C4H8I4Sn (P-421c): theory against experiment

Lattice constant a: calculated: HSE06+D3 9.501 Å; r²SCAN+D3(BJ) 9.316 Å | lab: 9.402 Å (298 K, diffraction)
Lattice constant c: calculated: HSE06+D3 7.392 Å; r²SCAN+D3(BJ) 7.31 Å | lab: 7.405 Å (298 K, diffraction)
Volume: calculated: r²SCAN+D3(BJ)-ATM+SOC 18.85 Å³/atom; HSE06+D3(BJ) 18 Å³/atom; LDA 16.79 Å³/atom; r²SCAN+D3(BJ)-ATM 18.83 Å³/atom; r²SCAN+D3(BJ) 18.66 Å³/atom; CHGNet 0.3.0+D3(BJ) (machine-learned potential) 18.06 Å³/atom; rVV10 18.36 Å³/atom; HSE06+D3 19.62 Å³/atom; optPBE-vdW 19.6 Å³/atom | lab: 19.25 Å³/atom (298 K, diffraction)